r2SCAN meta-GGA run on tantalum(III) chloride (TaCl3) (#12) finished: volume = 25 Å³ per atom [expt.: TaCl3 (Fd-3m): volume 41.17 Å³/atom (diffraction)]
r2SCAN meta-GGA run on B2 ScRh (Pm-3m) finished: a-axis lattice constant = 3.211 angstrom [expt.: a = 3.206 Å (experimental lattice constant quoted from earlier work)]
RPBE run on PbO (P4/nmm) (remark: it relaxed far from the starting structure) finished: heat of formation = -1.0 eV/atom [expt.: formation enthalpy -219.2 kJ/mol (red form)]
G0W0 from r²SCAN run on ZnTe (F-43m), on the r2SCAN+rVV10 structure finished: calculated E_g (direct) = 2.62 eV [expt.: band gap 2.25 eV (zinc blende)]
PET-MAD (a learned potential that was trained on r²SCAN), at its own relaxed structure and not DFT's run on half-Heusler SnPtTi finished: heat of formation = -0.9 eV/atom
B3LYP run on stephanite (Ag5SbS4) (remark: it relaxed far from the starting structure) finished: calculated band-gap energy = 2.1 eV [expt.: band gap 1.62 eV (stephanite, powder, diffuse reflectance spectroscopy)]
r²SCAN+D4 run on Pb2RbBr5 (#140) finished: a-axis lattice constant = 8.442 angstrom, unit-cell edge length c = 14.715 angstrom [expt.: a = 8.43, c = 14.5 Å (K3_4)]
HSEsol run on corundum-type divanadium trioxide (#167) finished: C33 = 373 GPa, C44 = 107 GPa, C66 = 102 GPa [expt.: C33 336 GPa (high-temperature metallic phase, 273 K), C44 80 GPa (trigonal, single crystal, 293 K, ultrasonic)]
DFT (PBEsol) run on CsNO3 (P31) finished: calculated E_g (direct) = 3.42 eV
r²SCAN with its own U and V run on CuBa2TeO6 (#12), at the r²SCAN equilibrium geometry finished: Cu spin moment = 0.75 μB
B3LYP run on AlTa4C3 (#194) finished: a-axis lattice constant = 3.111 angstrom, unit-cell edge length c = 24.723 angstrom [expt.: a = 3.08, c = 23.7 Å (MAX phase)]
r2SCAN meta-GGA run on perovskite KZnF3 (Pm-3m) finished: orientation-averaged shear modulus G = 39.9 GPa, effective isotropic Young modulus Y = 103 GPa, isotropic Poisson's ratio = 0.296, C11 = 144 GPa, C12 = 54.7 GPa, C13 = 54.7 GPa [expt.: shear modulus 39.2 GPa (cubic perovskite, 295 K, Hill average of measured single-crystal elastic constants, ultrasonic pulse), Poisson's ratio 0.289 (cubic perovskite, 295 K, Hill average of measured single-crystal elastic constants, ultrasonic pulse), C11 134.5 GPa, C12 52.7 GPa]
HSEsol run on Li2Pd3B (P4332) finished: a-axis lattice constant = 6.715 angstrom [expt.: a = 6.7 Å (polycrystal, electron diffraction)]
HSE06+D3 run on YPtSb (F-43m) finished: heat of formation = -1.4 eV/atom
rVV10 run on wurtzite cadmium(II) selenide (#186) finished: K_0 = 46 GPa [expt.: bulk modulus 53 GPa]
BLYP run on TaCl5 (C2/m) (remark: it relaxed far from the starting structure) finished: volume = 131 Å³ per atom [expt.: volume 26.38 Å³/atom (193 K, diffraction)]
DFT (PBE) run on C16 NiZr2 finished: K_0 = 120 GPa [expt.: bulk modulus 119 GPa (CuAl2 type (C16), extrapolated to 0 K)]
BLYP run on chromium tetraphosphide (CrP4) (#15) finished: volume = 16 Å³ per atom
optB86b-vdW run on B1 burnt lime finished: volume = 14 Å³ per atom [expt.: volume 13.94 Å³/atom (298 K, diffraction)]
B3LYP run on cubic vacancy-ordered double perovskite rubidium hexaiodotellurate(IV) finished: calculated band-gap energy = 2.5 eV [expt.: Rb2TeI6 (P4/mnc): optical gap 1.43 eV (optical)]
r²SCAN+rVV10 run on orthorhombic barium dibromide finished: a-axis lattice constant = 8.232 angstrom, unit cell dimension b = 4.932 angstrom, unit-cell edge length c = 9.921 angstrom [expt.: a = 8.276, b = 4.956, c = 9.919 Å (quoted from Brackett et al., on the paper's own axes)]
AM05 run on TbInO3 (P63cm) finished: volume = 14 Å³ per atom [expt.: volume 14.14 Å³/atom (273 K, diffraction)]
r2SCAN meta-GGA run on YbKSiS4 (#4) finished: calculated band-gap energy = 0.3 eV [expt.: YbKSiS4 (monoclinic): band gap 2.34 eV (single crystal)]
r2SCAN meta-GGA run on PdGd (#63) finished: a-axis lattice constant = 3.781 angstrom, unit cell dimension b = 10.667 angstrom, unit-cell edge length c = 4.533 angstrom [expt.: a = 3.736, b = 10.55, c = 4.548 Å (diffraction, on the paper's own axes)]
PBE0 run on 1T-vanadous chloride finished: calculated E_g (direct) = 5.15 eV
PBE+D3 run on scheelite-type calcium molybdenum oxide finished: clamped-ion dielectric permittivity ε(∞) = 3.96
HSE06 hybrid DFT run on SnP2S6 (#146) finished: volume = 26 Å³ per atom
BLYP run on CoLuC2 (#38) finished: net spin moment = 0.0 μB/atom
r²SCAN+D3 run on zinc-blende indium monophosphide (remark: of the electrons alone, at long wavelengths) finished: refractive index = 3.10, birefringence Δn = 0.000 [expt.: refractive index 3.21 (typical value)]
PET-OMat, Reuss's bound at 300 K, on a structure that the potential relaxed and DFT didn't run on calcite-type manganous carbonate finished: K_0 = 85 GPa [expt.: bulk modulus 108 GPa (compression equation of state)]
RPBE run on neodymium(III) phosphate (NdPO4) (#14) finished: a-axis lattice constant = 6.501 angstrom, unit cell dimension b = 7.133 angstrom, unit-cell edge length c = 8.299 angstrom, β = 125.26 deg [expt.: b = 6.95 Å (diffraction, on the paper's own axes)]
PET-MAD, harmonic, on a structure that the potential relaxed and DFT didn't run on cubic strontium titanium trioxide (remark: without LO-TO splitting) finished: maximum zone-center phonon frequency (no LO-TO splitting) = 522 cm⁻¹ [expt.: highest zone-centre phonon 544 cm⁻¹ (cubic perovskite, single crystal, 300 K, infrared ellipsometry)]